Formula	Space group	System	experiment	Theory	Remark	Result
Ti4W3IrSi8	Pm	at 4 GPa	-	PBE	-	mean density of states in a window of roughly ±0.4 eV centred on E_F 0.614 states/eV per atom
Ru5Pt	Pmmn	+0.75% biaxial strain in the (001) plane	-	PBEsol	-	mean density of states in a window of roughly ±0.4 eV centred on E_F 0.944 states/eV per atom; strain energy per atom 3.056 meV per atom; mean in-plane stress (negative in compression) 4.954 GPa
silver aluminum disulfide (AgAlS2)	Pm	-	-	PBEsol	doubtful: the average over energy may be far from the value at the Fermi level itself, and can even change the other way	mean density of states in a window of roughly ±0.4 eV centred on E_F 0.409 states/eV per atom
Ru4Ni4Ge3Si5	Pm	-	-	RPBE	-	mean density of states in a window of roughly ±0.4 eV centred on E_F 0.330 states/eV per atom
Hf3C2N	C2/m	+1.5% biaxial strain in the (010) plane	-	PBEsol	-	mean density of states in a window of roughly ±0.4 eV centred on E_F 0.197 states/eV per atom; strain energy per atom 9.680 meV per atom; mean in-plane stress (negative in compression) 8.531 GPa
δ-MoN	P63mc	-	-	LDA	-	mean density of states in a window of roughly ±0.4 eV centred on E_F 0.408 states/eV per atom
ordered Ta0.75Nb0.25N	C2/c	-	-	SCAN	-	mean density of states in a window of roughly ±0.4 eV centred on E_F 0.152 states/eV per atom
YMn3Nb3Ge6	P6mm	+0.8% biaxial strain in the (0001) plane	-	PBEsol	-	mean density of states in a window of roughly ±0.4 eV centred on E_F 0.506 states/eV per atom; spin polarization near the Fermi level 8.99 %; maximum site-projected spin moment 2.045 Bohr magnetons; strain energy per atom 1.831 meV per atom; mean in-plane stress (negative in compression) 2.245 GPa
HfTaAlC	P63mc	-	-	TPSS	-	mean density of states in a window of roughly ±0.4 eV centred on E_F 0.296 states/eV per atom
RuCo2NiSi8	Cm	+1% uniaxial strain along [001]	-	r2SCAN	-	mean density of states in a window of roughly ±0.4 eV centred on E_F 0.320 states/eV per atom
As2AlB3N6	P3m1	-	-	rev-vdW-DF2	-	mean density of states in a window of roughly ±0.4 eV centred on E_F 0.190 states/eV per atom
Nb6CN2	P-31m	P-31m order with 33% unlike pairs	-	PBEsol	-	mean density of states in a window of roughly ±0.4 eV centred on E_F 0.378 states/eV per atom; configurational energy (P312 ordering taken as zero) 5.898 meV per atom
PtNiSi2	P21	+2% biaxial strain in the (001) plane	-	PBE	-	mean density of states in a window of roughly ±0.4 eV centred on E_F 0.313 states/eV per atom; mean in-plane stress (negative in compression) 2.780 GPa
ordered NbWS2.5Te0.5Se	Pm	-	-	GFN1-xTB (tight binding)	doubtful: it relaxed to a cell whose proportions differ from the given one's by over 8%	mean density of states in a window of roughly ±0.4 eV centred on E_F 0.455 states/eV per atom
AuCuSn2	P3m1	-2% uniaxial strain along [0001]	-	r²SCAN+D3(BJ)	-	mean density of states in a window of roughly ±0.4 eV centred on E_F 0.314 states/eV per atom
CrWN2	P3m1	P3m1 order with 6% unlike pairs	-	PBE	-	mean density of states in a window of roughly ±0.4 eV centred on E_F 0.561 states/eV per atom
Ta2NbCo9	P-3m1	+1% biaxial strain in the (10-10) plane	-	PBE	-	mean density of states in a window of roughly ±0.4 eV centred on E_F 1.117 states/eV per atom; strain energy per atom 3.361 meV per atom; mean in-plane stress (negative in compression) 4.620 GPa
Al3V3N8	P-6	-	-	PBEsol	doubtful	mean density of states in a window of roughly ±0.4 eV centred on E_F 0.159 states/eV per atom
Mn2CuAuIn8	P422	-	-	PW91	-	mean density of states in a window of roughly ±0.4 eV centred on E_F 0.511 states/eV per atom; spin polarization near the Fermi level 1.72 %; maximum site-projected spin moment 3.676 Bohr magnetons
TaMo3S6Se2	Imm2	+2% uniaxial strain along [100]	-	GFN1-xTB (tight binding)	-	mean density of states in a window of roughly ±0.4 eV centred on E_F 0.355 states/eV per atom
VMo2IrO8	Imm2	at 10 GPa	-	r²SCAN+SOC	-	mean density of states in a window of roughly ±0.4 eV centred on E_F 0.324 states/eV per atom
WMo2VTeO7	Cm	-	-	PBE+D3(BJ)	-	mean density of states in a window of roughly ±0.4 eV centred on E_F 0.174 states/eV per atom
HfZrTiN3	C2/m	-	-	PBEsol	-	mean density of states in a window of roughly ±0.4 eV centred on E_F 0.370 states/eV per atom; configurational energy (Imm2 ordering taken as zero) 0.087 meV per atom
ordered WNbSe0.5Te3.5	Pm	-	-	LDA	-	mean density of states in a window of roughly ±0.4 eV centred on E_F 0.410 states/eV per atom
Zr3CN2	C2/m	on the lattice of Ti3CN2	-	PBEsol	-	mean density of states in a window of roughly ±0.4 eV centred on E_F 0.226 states/eV per atom
ordered Hf0.375Ti0.625N	Pmmm	+1.6% uniaxial strain along [100]	-	PBE	-	mean density of states in a window of roughly ±0.4 eV centred on E_F 0.431 states/eV per atom; strain energy per atom 4.314 meV per atom; stress along the uniaxial loading direction (positive for tension) 8.124 GPa
CuMnSb	I-4m2	-4.5% uniaxial strain along [100]	unstrained CuMnSb (F-43m): ordered moment 3.4 μB (for Mn, 10 K, time-of-flight neutron powder diffraction refinement)	PBEsol	-	mean density of states in a window of roughly ±0.4 eV centred on E_F 0.427 states/eV per atom; maximum site-projected spin moment 3.810 Bohr magnetons; strain energy per atom 11.06 meV per atom; stress along the uniaxial loading direction (positive for tension) -3.841 GPa
Chevrel-phase BaMo6S8	-	-1.5% biaxial strain in the (0001) plane	-	r2SCAN	-	mean density of states in a window of roughly ±0.4 eV centred on E_F 0.466 states/eV per atom; strain energy per atom 3.418 meV per atom; mean in-plane stress (negative in compression) -1.887 GPa
Au3PdCu4Sn4	Amm2	-2.25% uniaxial strain along [100]	-	PBEsol	-	mean density of states in a window of roughly ±0.4 eV centred on E_F 0.296 states/eV per atom; stress along the uniaxial loading direction (positive for tension) -3.275 GPa
Re2WMoTe8	Pm	at 1.5 GPa	-	optB88-vdW	-	mean density of states in a window of roughly ±0.4 eV centred on E_F 0.409 states/eV per atom
HfSiCSn	P3m1	on the lattice of GeSiCSn	-	rev-vdW-DF2	-	mean density of states in a window of roughly ±0.4 eV centred on E_F 0.442 states/eV per atom
ReBiO4	Cmcm	-3% uniaxial strain along [001]	-	LDA	-	mean density of states in a window of roughly ±0.4 eV centred on E_F 0.227 states/eV per atom; strain energy per atom 7.249 meV per atom; stress along the uniaxial loading direction (positive for tension) -5.670 GPa